Simulation summary

compound, space group, experiment, method, K_0 [GPa]
Sr3Ca4Co4Ge(PO4)8, "P1, No. 1", -, r²SCAN+U, 78
TlBiSe2 (thallium bismuth selenide), "R-3m, No. 166", "bulk modulus 35.1 GPa (powder, equation of state under pressure)", r²SCAN, 40
LaPt2Al2 intermetallic, "I4/mmm, No. 139", -, r²SCAN, 123
ScZr4Te2Se6, "C2/m, No. 12", -, r²SCAN, 53